PBEsol predicts that plutonium (Pu) (space group I4/mmm, no. 139) (remark: doubtful) has a lattice constant a of 2.788 Å and a mean distance to the nearest neighbour of 2.788 Å.

PBEsol predicts that BaYAlO4 (space group I4mm) (on the lattice of BaLaAlO4) has a mean distance to the nearest neighbour of 2.042 Å and a mean distance from the Y site to its 9 nearest neighbours of 2.554 Å.

PBEsol predicts that tribarium tungstate (Ba₃WO₆) (space group Fm3̄m, no. 225) has a calculated smallest direct gap of 2.715 eV.

PBEsol predicts that Pt2VTeSe5 (space group Cm) has a longitudinal speed of sound in a polycrystal of 3.099 km/s, a transverse speed of sound in a polycrystal of 1.746 km/s and an elastic Debye temperature of 210.8 K.

r²SCAN gives Ag1 O8 S2 Sc1 (space group C2/m, no. 12) (remark: doubtful) a mean electron effective mass of 2.36 m_e.

Measurements on unstrained Cu (Fm-3m) find a volume of 11.81 Å³/atom (diffraction). PET-OMat-S (machine-learned potential) gives copper (Cu) (space group Fm3̄m, no. 225) ([001] axis strained uniaxially by +1.5%) a volume of 11.8 Å³/atom.

r²SCAN gives Ag8 Cu1 (space group P3̄m1, no. 164) a volume of 16.7 Å³/atom.

MS-B86bl predicts that Pt2Pd8MgInGe2 (space group I4/mmm) (+3.6% biaxial strain in the (001) plane) has a density of states within about 0.4 eV of the Fermi level of 0.625 states/eV per atom.

PBEsol predicts that Fe2 Re1 Si3 (space group Cmmm, no. 65) (lattice fixed to that of MnFe₂Si₃) has a mean distance to the nearest neighbour of 2.355 Å and a mean distance from the Re site to its 10 nearest neighbours of 2.430 Å.

optPBE-vdW predicts that C₄H₆O₂ (space group Fdd2, no. 43) has a calculated smallest direct gap of 5.031 eV.

r²SCAN+D3(BJ) gives Bi3Se4 (space group R-3m) (+2% uniaxial strain along [0001], other dimensions held) a calculated band gap of 0.00 eV.

PET-OMAD-S (machine-learned potential) gives TiZrCN (space group P4/mmm) a bulk modulus of 234 GPa.